{"compound": "MgZnSnO4", "space_group": "Imma", "method": "rigid-ion Morse (force field)", "bulk modulus [GPa]": 146}
{"compound": "ScAlSb2", "space_group": "#160", "method": "PBEsol", "calculated band gap [eV]": 0.80}
{"compound": "FePtPdNi", "space_group": "Pmmm", "system": "-1.2% biaxial strain in the (010) plane", "method": "WC", "net moment [μB per atom]": 1.17}
{"compound": "Ni3Fe", "space_group": "#12", "system": "(001) in-plane biaxial strain of +1%, no out-of-plane cell relaxation", "method": "PBE", "remark": "doubtful", "density of states within about 0.2 eV of the Fermi level [states/eV per atom]": 1.254, "mean Fermi velocity [10⁵ m/s]": 2.470, "spin polarisation near the Fermi level [%]": -73.88, "largest spin moment on one atom [μB]": 2.754, "energy relative to the unstrained cell [meV/atom]": 2.761, "experiment": "unstrained Fe0.25Ni0.75 (Pm-3m): ordered moment = 3.1 μB (single crystal, for Fe, 300 K, atomically ordered, neutron scattering)"}
{"compound": "HfMoN2", "space_group": "#187", "system": "(0001) in-plane biaxial strain of +2%, no out-of-plane cell relaxation", "method": "PET-MAD-S 1.6 (machine-learned potential)", "energy relative to the unstrained cell [meV/atom]": 15.31, "mean in-plane stress, positive in tension [GPa]": 11.39}
{"compound": "Cr6PSb5", "space_group": "R32", "system": "on the lattice of Cr6PAs5", "method": "PBEsol", "net moment [μB per atom]": 0.88}
{"compound": "CuNbO3", "space_group": "#161", "method": "HSE03", "calculated smallest direct gap [eV]": 1.798, "experiment": "CuNbO3 (C2/m): smallest direct gap = 2.09 eV (powder, diffuse reflectance)"}
{"compound": "hexagonal-diamond Ge", "space_group": "P63/mmc", "method": "LDA", "remark": "doubtful: the k-mesh, or the interpolation on it, may be too coarse; without LO-TO splitting", "top optical phonon [cm⁻¹]": 300, "experiment": "highest zone-centre phonon = 299 cm⁻¹ (4-layer polytype, powder, Raman)"}
{"compound": "ordered Ta0.75Nb0.25C", "space_group": "#47", "method": "SevenNet-l3i5 (machine-learned potential)", "energy relative to the I4/mmm order [meV/atom]": -0.045}
{"compound": "YAl2", "space_group": "Fd-3m", "method": "PET-OMAD-S (machine-learned potential)", "longitudinal speed of sound in a polycrystal [km/s]": 6.101, "transverse speed of sound in a polycrystal [km/s]": 3.737, "elastic Debye temperature [K]": 454.2, "experiment": "Debye temperature = 473 K (MgCu2 type, calorimetric, specific heat)"}
{"compound": "ordered ZnSe0.5Te0.5", "space_group": "#160", "system": "under 3 GPa", "method": "PET-OMAD-S (machine-learned potential)", "volume [Å³ per atom]": 24.0}
{"compound": "Mg2Br3I", "space_group": "P3m1", "system": "-1.5% uniaxial strain along [11-20]", "method": "PBE+D3(BJ)", "remark": "without LO-TO splitting", "top optical phonon [cm⁻¹]": 327}